Computed values

We ran PET-OMat-S (machine-learned potential) on a neutral La vacancy in tetragonal LaCuOS [P4/nmm] (biaxially strained by +1% in the (001) plane, supercell of 32 atoms, pure-element chemical potentials) and found that its formation energy E_f is 8.87 eV.

We ran PBEsol on the (11-20) surface of Pb3SSe2 [P-3m1] (4.3 Å film) and found that its IP is 4.75 eV.

We ran r2SCAN+D3(BJ)-ATM on trigonal MgZnSSe [P3m1] and found that its K0 is 64 GPa.

We ran PBE+D4 on tetragonal Cd2SeS [P-4m2] and found that its me* is 0.08 m₀.

When a nanosheet of monoclinic HfSSe [C2/m] (3 monolayers) is calculated with r2SCAN+D3(BJ), the IP is 6.15 eV.

When a substitutional Na impurity at the Hf site in C15 HfW2 (1/8 substitution) is calculated with r²SCAN, the electronic DOS in a window of about ±0.4 eV centered on the Fermi energy is 0.586 states/eV per atom.

When a sheet of MoSeTe is calculated with r²SCAN, the calculated largest Eg near the Fermi energy is 0.207 eV and the calculated HOMO-LUMO energy gap ΔEHL is 0.207 eV.

When a substitutional Cu impurity at the Ru site in monoclinic RuIrCo3 [Cm] (25% Cu-doped) is calculated with PBEsol, the electronic DOS in a window of about ±0.4 eV centered on the Fermi energy is 1.436 states/eV per atom, the spin polarisation in the vicinity of the Fermi level is -10.51 %, the net magnetic moment of the simulation cell (spin only) is 11.96 μB and the largest local spin magnetic moment μ_spin is 1.342 μB.

We ran PBE on tetragonal Sr4Ti2TaNbO12 [I4/mmm] (remark: doubtful: it includes the strain energy of another functional's geometry) and found that its ΔEf is -3.23 eV per atom.

When a (1 0 0)-oriented surface of tetragonal RuCuAl4 [I422] (film thickness 11.9 Å) is calculated with rev-vdW-DF2, the calculated electronic band gap is 0.00 eV.

When a neutral N vacancy (site 2 of 3) in orthorhombic GaSc3N4 [Pmmm] (32-atom supercell) is calculated with PBEsol, the calculated largest Eg near the Fermi energy is 0.243 eV and the calculated HOMO-LUMO energy gap ΔEHL is 0.000 eV.

We ran r²SCAN on a substitutional N impurity at the O site (site 1 of 2) in tetragonal MgSb2O6 [P42/mnm] (1/24 substitution) and found that its substitutional energy is 4.65 eV.

When a (001) film of Ag2CuAl2 (about 9 Å thick ({110} on the underlying tetragonal axes)) is calculated with optB88-vdW, the electronic DOS in a window of about ±0.2 eV centered on the Fermi energy is 0.304 states/eV per atom.

We ran PBE+D3(BJ) on a (11-20)-oriented surface of rhombohedral Sr2NF [R-3m] (film thickness 5.7 Å) (remark: doubtful: the gap is so narrow that the bands may be crossed or inverted) and found that its calculated minimum direct energy gap is 0.165 eV.

When a (11-20)-oriented surface of rhombohedral MgSiN2 [R3m] (film thickness 6.2 Å) is calculated with HSE06@PBE, the calculated minimum direct energy gap is 2.953 eV. In the lab, MgSiN2 (Pna21) shows a smallest direct gap of 6.35 eV (film, optical transmittance).

We ran r²SCAN on a neutral Re vacancy in MoReS2Te2 [Imm2] (24-atom cell) and found that its average nearest-neighbor outward relaxation at the defect site is -0.077 Å and its maximum atomic displacement in the host lattice is 0.232 Å.

When a (11-20)-oriented surface of rhombohedral CoAg [R-3m] (film thickness 9.3 Å) is calculated with PBEsol, the vacuum work function is 4.33 eV.

We ran PBE on a (1 1 0)-oriented surface of B1 ZrN (film thickness 9.6 Å) (remark: doubtful: it includes the strain energy of another functional's geometry) and found that its surface energy is 2.53 J/m^2.

When a nanosheet of rhombohedral InTe [R3m] (3 monolayers) is calculated with r2SCAN+D3(BJ) (remark: doubtful), the CBM depth below vacuum is 3.97 eV.

When a (100) film of WMoSi4 (about 8 Å thick ({001} on the underlying tetragonal axes), with Ge for the outermost Si) is calculated with PBE, the electronic DOS in a window of about ±0.2 eV centered on the Fermi energy is 0.590 states/eV per atom.

When a sheet of HfS2 is calculated with revPBE, the CBM depth below vacuum is 4.96 eV.

When a nanosheet of rhombohedral BiSbSeTe2 [R3m] (layer count 1) is calculated with HSE06 (remark: doubtful), the IP is 5.85 eV.

When the neutral N self-interstitial in monoclinic GaAl3N4 [Pm] (32-atom supercell) is calculated with LDA, the net magnetic moment of the simulation cell (spin only) is 1 μB and the largest local spin magnetic moment μ_spin is 0.624 μB.

We ran r²SCAN on a (11-20)-oriented surface of rhombohedral SnHfGe2 [R3m] (film thickness 4.3 Å) (remark: doubtful: the cells may differ in a second way, such as a distortion that only some of them made, so their differences needn't come from the stated change) and found that its vacuum work function is 3.63 eV.